DFT results

Within PBEsol, Mg2PN3 [Cmc21] is found to have an energy of formation of -1.08 eV per atom.
Within HSE06, tetragonal AlZn₂Rh₄Ti [P4/mmm] is found to have a density of states within about 0.2 eV of the Fermi level of 0.164 states/eV per atom.
Within r²SCAN, ReRh2 [Cmcm] is found to have a lattice constant a of 2.703 Å, a lattice constant b of 14.19 Å, a lattice constant c of 4.341 Å, a density of 15.64 g/cm³, a mean distance to the nearest neighbour of 2.662 Å and a shortest distance from Re to its first shell of neighbours of 2.675 Å.
tetragonal HgNa₂Se₂ [I4/mmm] ((001) biaxial strain, ε = +1.6%) was studied in PBEsol (remark: without LO-TO splitting), where its top optical phonon equals 257 cm⁻¹.
tetragonal PdNb₂ [P4/nmm] was studied in r²SCAN, where its resistivity at 300 K equals 22.1 μΩ cm.
Within r2SCAN+rVV10, gamma-TiAl [P4/mmm] (-1% uniaxial strain along [001]) is found to have a density of states within about 0.2 eV of the Fermi level of 0.801 states/eV per atom, a mean Fermi velocity of 4.071 10⁵ m/s, an energy relative to the unstrained cell of 0.734 meV/atom and a uniaxial stress, positive in tension of -1.372 GPa.
triclinic Zn₄Mg₄Se₃S₅ [P1] was studied in PBEsol, where its longitudinal speed of sound in a polycrystal equals 5.070 km/s, its transverse speed of sound in a polycrystal equals 2.476 km/s and its elastic Debye temperature equals 295.2 K.
Within Stillinger-Weber (force field), trigonal Cd₆S₃Se₂Te [P31m] (remark: without LO-TO splitting) is found to have a top optical phonon of 358 cm⁻¹.
Within r²SCAN, tetragonal PdRhTi₄ [P4/mmm] ((001) biaxial strain, ε = -1%) is found to have a volume of 15.5 Å³ per atom.
Within PET-OMat-S (machine-learned potential), tetragonal ZnCeLaCa [I4/mmm] is found to have an energy of formation of -0.03 eV per atom.
Within PBEsol, monoclinic Sc₂SiGeO₇ [Cm] ((001) biaxial strain, ε = -2.25%) is found to have a static permittivity of 11.3.
Within PET-OMat-S (machine-learned potential), tetragonal Al₂PbMn [I4/mmm] (at the lattice parameters of MnGaAl₂) is found to have a lowest optical phonon at the zone centre (negative if imaginary) of 111.1 cm⁻¹.
Within PET-OMAD-S (machine-learned potential), tetragonal HgMgTe₂ [P-4m2] is found to have a bulk modulus of 37 GPa.
When unstrained BiNbO4 (Pnna) is measured, the highest zone-centre phonon is 894 cm⁻¹ (powder, Raman scattering at room temperature). monoclinic bismuth orthoniobate (BiNbO₄) [P2/c] (at the lattice parameters of InNbO₄) was studied in SevenNet-0+D3(BJ) (machine-learned potential) (remark: without LO-TO splitting), where its top optical phonon equals 790 cm⁻¹.
Within SevenNet-0 (machine-learned potential), tetragonal TiScS [P4/nmm] is found to have a lowest optical phonon at the zone centre (negative if imaginary) of 76.33 cm⁻¹.
trigonal ZnCdBe₂Se₄ [P3m1] was studied in AM05 (remark: doubtful: it includes the strain energy of another functional's geometry), where its energy of formation equals -0.60 eV per atom.
Within PET-OMAD-S (machine-learned potential), trigonal Zn₈Se₅Te₃ [P3m1] is found to have a shear modulus (Hill average) of 25.17 GPa, a Young's modulus (Hill average) of 65.70 GPa, an elastic constant C11 of 90.90 GPa, an elastic constant C12 of 41.96 GPa, an elastic constant C13 of 32.86 GPa and an elastic constant C33 of 108.3 GPa.
Within r²SCAN, monoclinic Sn₅S₂SeTe₂ [C2/m] is found to have a lowest optical phonon at the zone centre (negative if imaginary) of -78.30 cm⁻¹.
trigonal ZnSnS₂ [P-3m1] was studied in rSCAN (remark: doubtful: it includes the strain energy of another functional's geometry), where its energy of formation equals -0.44 eV per atom.
monoclinic TaNb₂ [C2/m] (+1% [100] uniaxial strain) was studied in r²SCAN, where its lattice constant a equals 4.711 Å, its lattice constant b equals 4.643 Å, its lattice constant c equals 5.480 Å, its density equals 11.24 g/cm³, its mean distance to the nearest neighbour equals 2.840 Å and its shortest distance from Ta to its first shell of neighbours equals 2.857 Å.
trigonal Ga₃AgLa₂ [P3m1] was studied in r²SCAN, where its density of states within about 0.2 eV of the Fermi level equals 0.260 states/eV per atom, its Drude plasma energy (mean over directions) equals 1.518 eV, its Drude plasma energy (in the basal plane) equals 1.643 eV, its resistivity times mean free path, ρλ (mean over directions) equals 83.38 10⁻¹⁶ Ω m² and its resistivity times mean free path, ρλ (in the basal plane) equals 72.76 10⁻¹⁶ Ω m².
As measured, unstrained CaGeO3 (Pnma) has a volume of 10.32 Å³/atom (diffraction). Within r2SCAN+D3(BJ), CaGeO3 perovskite [Pnma] (-2.25% biaxial strain in the (100) plane) is found to have a volume of 10.0 Å³ per atom.
Within r2SCAN+SOC, orthorhombic TaZrSi [Imma] is found to have an energy of formation of -0.48 eV per atom.
monoclinic SnGe₃Se₃Te [Pm] (-2.4% biaxial strain in (001), no Poisson relaxation) was studied in LC-ωPBE, where its calculated band gap equals 4.02 eV.